Computed values

At the DFT-r2SCAN level, fluorite-type PbF2 shows a high-frequency dielectric constant of 3.17. As measured, it has an electronic permittivity of 2.9 (fluorite, approximate value). At the DFT (LDA) level, Zn2PN3 [Cmc21] shows a unit-cell parameter a of 9.201 Å, a cell parameter along the b axis of 5.369 Å and a cell length c of 4.900 Å. As measured, it has a = 9.418, b = 5.44, c = 4.948 Å (powder X-ray diffraction, on the paper's own axes). According to DFT-r2SCAN, calcite CaCO3 [R-3c, No. 167] has a cohesive energy of 6.08 eV atom⁻¹. Measurements on CaCO3 (R-3c) find a cohesive energy of 5.916 eV per atom. At the AM05 level, beta-pyrochlore CsOs2O6 shows a sound velocity, longitudinal of 5.83 km/s, a transverse elastic wave velocity of 3.40 km/s and a T_Debye of 460 K. In experiments on it, the Debye temperature is 232 K (β-pyrochlore).